Simulation summary

Task: estimate the PBEsol result for tetragonal Al₇PSb₆ (I4̄m2) (+0.5% [100] uniaxial strain).
Answer: volume 28.0 Å³ per atom

Task: estimate the r2SCAN+D3(BJ) result for trigonal PtSe₂Te₂V (P3m1).
Answer: volume 23.3 Å³ per atom

Q: What does PBEsol give for rhombohedral CIn₂Sc₂ (R3̄m)?
A: The volume is 19.6 Å³ per atom.

Q: What does PET-MAD-S 1.6+D3(BJ) (machine-learned potential) give for tetragonal CHN (I4mm)?
A: The volume is 13.5 Å³ per atom.

Task: estimate the PET-OMat-S (machine-learned potential) result for monoclinic Au₆MnTi (C2/m).
Answer: volume 17.2 Å³ per atom

Q: What does HSE06 give for monoclinic C₂LiO₂ (C2/m)?
A: The volume is 11.2 Å³ per atom.

Task: estimate the r2SCAN result for rhombohedral CaCl₆Li₂Pb (R3) (+1.5% [0001] uniaxial strain).
Answer: volume 24.1 Å³ per atom

Task: estimate the vdW-DF3-opt2 result for cubic Mo₁₅Ta (Pm3̄m).
Answer: volume 15.7 Å³ per atom

Task: estimate the PBEsol result for Pb2Cu2ZnO2S2 (I4/mmm).
Answer: volume 15.3 Å³ per atom

Task: estimate the BEEF-vdW result for rhombohedral AgNi₂Sc₄Zn (R3̄m).
Answer: volume 17.9 Å³ per atom

In experiments on C16H8N2 (P-1) at ambient pressure, the volume is 10.38 Å³/atom (103 K, diffraction).
Task: estimate the PET-MAD-S 1.6+D3(BJ) (machine-learned potential) result for triclinic C₁₆H₈N₂ (P1̄) (at 2 GPa).
Answer: volume 9.1 Å³ per atom

Q: What does PBEsol give for tetragonal Al₅HfNi₂ (I4/mmm) ((001) in-plane biaxial strain of -4.5%)?
A: The volume is 13.4 Å³ per atom.